DFT results

DFT-r2SCAN predicts that sphalerite-type cadmium(II) selenide has a cell length a of 6.138 Å, a theoretical density of 5.496 g/cm3, an average nearest-neighbor distance ⟨dNN⟩ of 2.658 Å and an avg. distance from Cd to its 4 NNs of 2.658 Å. In experiments on it, a = 6.052 Å (cubic) and the density is 5.674 g/cm³ (sphalerite).
PBEsol+D3(BJ)-ATM predicts that rubidium hexafluorotantalate(V) (Fm3̄m) has a mean clamped-ion dielectric constant of 1.730, a n_avg (long-wavelength limit, mean over directions) of 1.315 and a ne − no of 0.000.
DFT-r2SCAN predicts that Ni₂AuGa (Cmmm) has a calculated band gap Eg of 0.0 eV.
AK13 predicts that ordered AlSi₀.₇₅Ge₀.₂₅P (Cm) has a mean clamped-ion dielectric constant of 7.920 and a n_avg (long-wavelength limit, mean over directions) of 2.814.
DFT (LDA) predicts that ScCu₂GaO₄ (P3̄m1) has a formation energy from the elements of -2.1 eV per atom.
DFT (LDA) gives Ta4C2PS (P-6m2) (on the lattice of V4C2PS) a near-Fermi-level density of states (DOS, window half-width ≈ 0.2 eV) of 0.330 states/eV per atom.
DFT-PBEsol gives AuInTe4 (C2/m) (remark: without LO-TO splitting) an ω_max(Γ) of 157 cm⁻¹.
TASK gives MgAuO₂ (C2/m) a calculated band gap Eg of 1.1 eV.
DFT (LDA) predicts that Rh8CuAu (P4/m) has a near-Fermi-level density of states (DOS, window half-width ≈ 0.4 eV) of 1.400 states/eV per atom.
DFT-r2SCAN predicts that trilithium vanadate (I4̄2m) has a formation energy from the elements of -2.5 eV per atom.
OFR2 predicts that PtSi₂ (Pnnm) has a cell volume per atom of 16 Å3/atom.
DFT-r2SCAN gives Ba2AlTaO6 (Fm-3m) (+1.5% uniaxial strain along [001]) an energy relative to the unstrained structure of 1.426 meV atom⁻¹ and a σ (uniaxial, tension positive) of 2.520 GPa.
r2SCAN+SOC predicts that HfAuGa (P6̄m2) (remark: doubtful: it relaxed to a cell whose proportions differ from the given one's by over 8%) has a cell volume per atom of 18 Å3/atom.
PET-OMAD-S (machine-learned potential) gives Cu₂HgTiSe₂Te₂ (Fmm2) a lowest zone-center optical phonon frequency (negative if imaginary) of 27.74 cm⁻¹.
DFT-HSE06 predicts that Ru₂Al₃ (I4/mmm) (uniaxial [100] strain of -2%) has a near-Fermi-level density of states (DOS, window half-width ≈ 0.2 eV) of 0.182 states/eV per atom, an energy relative to the unstrained structure of 5.479 meV atom⁻¹ and a σ (uniaxial, tension positive) of -6.627 GPa.
DFT-r2SCAN gives Ge₅C₃ (I4̄2m) (at the lattice parameters of Si₅C₃) an average nearest-neighbor distance ⟨dNN⟩ of 1.964 Å and a mean radius of the first coordination shell around the germanium site of 2.014 Å.
PET-OMAD-S (machine-learned potential) predicts that NbAu (P2₁/m) has a bulk elastic modulus of 172 GPa.
PET-OMat-S (machine-learned potential) gives Zr2Si (I4/mcm) (+0.8% biaxial strain in the (001) plane) a cell volume per atom of 20 Å3/atom. In experiments on unstrained Zr2Si (I4/mcm), the volume is 19.29 Å³/atom (diffraction).
rVV10 gives TlGaSSe (P6₃mc) a lowest zone-center optical phonon frequency (negative if imaginary) of 15.89 cm⁻¹.
DFT-HSE06 predicts that vacancy-ordered double perovskite caesium titanium bromide has a calculated band gap Eg of 2.9 eV. Experiment gives Cs2TiBr6 (Fm-3m) a band gap of 1.8 eV (quasi-direct).
DFT-PBEsol gives BaSr3Mg2AsP3 (Cm) a CBM effective mass of 0.40 m0.
optB88-vdW gives InPS₃ (C2/m) a calculated band gap Eg of 0.5 eV.
rigid-ion Morse (force field) gives calcium zirconium trioxide (R3c) a bulk elastic modulus of 184 GPa. In experiments on CaZrO3 (Pnma), the bulk modulus is 154 GPa.
DFT-HSE06 predicts that Li₃TbBi₂ (P3̄m1) has a cell volume per atom of 23 Å3/atom. In the lab, it shows a volume of 22.48 Å³/atom (200 K, diffraction).